In experiments on Ba5Nb4O15 (P-3m1), the smallest direct gap is 3.9 eV (powder, diffuse reflectance) and the band gap is 3.85 eV (layered perovskite). DFT-HSE06 predicts that hexagonal perovskite Ba5Nb4O15 has a calculated smallest direct gap of 4.16 eV and a calculated energy gap including spin-orbit interaction of 4.12 eV.
an independent-particle absorption spectrum (r2SCAN, shifted to G0W0's gap) gives KSi3As3 [Pbam] (remark: by direct transitions alone, 0.06 eV above the indirect gap) an E(α = 1 μm⁻¹) of 2.45 eV.
phonons at Γ and the response to a field (r2SCAN) gives ε-silver vanadium oxide a static dielectric constant used in AMSET of 33.7 and an effective polar-optical-phonon (POP) energy of 52 meV.
the free ion's multiplets gives SmMgAl4 [F-43m] a theoretical free-ion effective moment per f ion at 300 K of 1.6 μB.
phonons alone in r2SCAN, at 300 K predicts that V8O [P4_2/mnm] has an electronic mean free path ℓ at T = 300 K from r²SCAN, with any spin–orbit coupling correction included of 3.0 nm and an intrinsic (phonon-limited) resistivity ρ at 300 K of 40.33 micro-ohm cm.
rev-vdW-DF2 predicts that KSbP2Se6 [P2_1] has a calculated energy gap of 1.65 eV.
DFT-r2SCAN predicts that GdFeO3-type erbium aluminate (remark: 4f levels left out) has a calculated energy gap of 6.68 eV.
DFT-r2SCAN predicts that LaThCo4 [R3m] has an atomic volume of 16.4 Å^3/atom.
r2SCAN, on the structure from r2SCANh, of the electrons alone, at long wavelengths gives HgCd2S3 [Fdd2] a refractive index from the r2SCAN meta-GGA of 2.563 and a r²SCAN-calculated refractive index anisotropy Δn of 0.006.
DFT-r2SCAN gives Sc7In3N2 [Cmmm] a shear modulus μ of 68 GPa and a modulus of elasticity in tension of 165 GPa.
DFT-HSE06 predicts that Cu2ZnIn2S5 [C2221] has a calculated smallest direct gap of 1.46 eV.
HSE06+D3 gives BiIn3S4 [Cc] a ΔEf of -0.50 eV per atom.
DFT-HSE06 predicts that Cu3AsS4 [P-43m] has a magnetic moment of 0.00 μB per atom.
DFT-r2SCAN predicts that Hf2CS MAX phase has a magnetic moment of 0.00 μB per atom.
r2SCAN+rVV10 gives V3Mn4Al [Im-3m] a density of 6.22 g/cm^3, an E_compound − E_competing phases of -4 meV/atom, an atomisation energy per atom of 4.36 eV per atom and a DOS at the Fermi level of 0.37 per eV per atom.
r2SCAN0 gives AgSbSiO5 [C2/c] an electronic dielectric constant of 3.21, a lowest Γ-point optical vibrational wavenumber of 40 cm-1 and a wavenumber of the highest vibrational mode at the Brillouin zone center with TO–LO splitting of 1055 cm-1.
DFT-r2SCAN gives FeCo5 [Cmmm] an average interband ε2 from 800 to 2500 nm of 29.9, a spectrally averaged (700–1350 nm) volume-normalised absorption of a small nanosphere in water of 4.4 μm² per μm³ and a spectrally averaged (400–700 nm) volume-normalised absorption of a small nanosphere in water of 14.2 μm² per μm³.
DFT-r2SCAN predicts that a (111) slab of Ca2ScRuO6 [P2_1/c] has a surface formation energy of 1.43 J/m².
Eliashberg theory (on r2SCAN's linear response, with PBEsol's spin-orbit correction) gives Y4HfN4 [I4/m] an electron–phonon coupling constant times mean square phonon energy (r2SCAN, including any spin–orbit correction) of 626 meV² and a logarithmic average phonon frequency ω_log of 27.2 meV.
DFT-r2SCAN predicts that a (001) slab of Cu2Te3 [C2/m] has a surface formation energy of 0.17 J/m².
DFT-r2SCAN predicts that a (201) slab of LuY3N4 [Cmmm] has a valence band maximum below the vacuum level of 3.29 eV.
DFT-r2SCAN predicts that a (001) slab of K2Ta3Cl9 [C2/m] has a valence band maximum below the vacuum level of 4.53 eV.
MPB, on r2SCAN+rVV10 with the gap of HSE06 predicts that Ba5In4Te4S7 [Imm2] has a minimum wavelength for anomalous GVD in a waveguide of 874 nm.
HSE06 with spin-orbit coupling where it matters, over all directions gives CdAlSbS [R3m] a me* of 0.18 m_e.
DFT-r2SCAN predicts that Y3NiSn3 [C2/m] has a ΔEf of -0.78 eV per atom.
DFT-r2SCAN gives EuGaSn [P63/mmc] (remark: the magnetic order is undecided) a maximum magnetic moment on an individual atom of 6.92 μB, a net magnetization of 0.00 T, an abs((N_↑ − N_↓)/(N_↑ + N_↓)) at EF of 0.00 % and a magnetic energy difference ΔE = E_other − EFM (lowest-energy other order) of -1 meV per magnetic atom.
DFT-r2SCAN predicts that Li7NbO6 [R3] has a maximum directional lattice thermal conductivity at 300 K from the Boltzmann transport equation with r2SCAN of 4.65 W/m-K.
Boltzmann equation in r2SCAN gives MgAl2Te4 [I-4] a relative coherence contribution to the lattice thermal conductivity at 300 K (BTE, r2SCAN) of 0.68 %, a ratio of maximum to minimum directional lattice thermal conductivity at 300 K from the Boltzmann transport equation with the r2SCAN functional of 1.33, a lattice contribution to the thermal conductivity along the least conducting axis at 300 K, calculated by solving the BTE with the r²SCAN functional of 4.92 W/m-K, a r2SCAN average phonon linewidth-to-frequency ratio at 300 K of 0.7 % and a mean κ_lat at T = 300 K obtained by solving the phonon Boltzmann equation with r2SCAN force constants of 5.46 W/m-K.
r2SCAN+rVV10 gives Cu2CdGeTe2S2 [C2] a magnetic moment of 0.00 μB per atom.
Boltzmann transport in two models of scattering (r2SCAN's bands fitted to HSE06's, with spin-orbit coupling) gives BiSb3Te6 [R3m] (temperature: 300, bands: hse06, doping: 19) a two-signed Seebeck coefficient at 300 K of 0.0 μV K⁻¹.
DFT-r2SCAN gives MgAl10O16 [R3m] an atomic volume of 9.3 Å^3/atom.
DFT-r2SCAN gives Ba4GaSn3 [Pmm2] a current spin polarisation (positive for majority spin) of 2 %, a lowest plasma frequency ωp along any direction of 0.36 eV, a plasma frequency maximized over polarization directions of 2.14 eV, a ρ × λ of 66.6 10⁻¹⁶ Ω m², a best-axis ρλ product of 45.2 10⁻¹⁶ Ω m² and a root-mean-square Fermi speed ⟨v_F²⟩^(1/2) of 3.44 10⁵ m/s.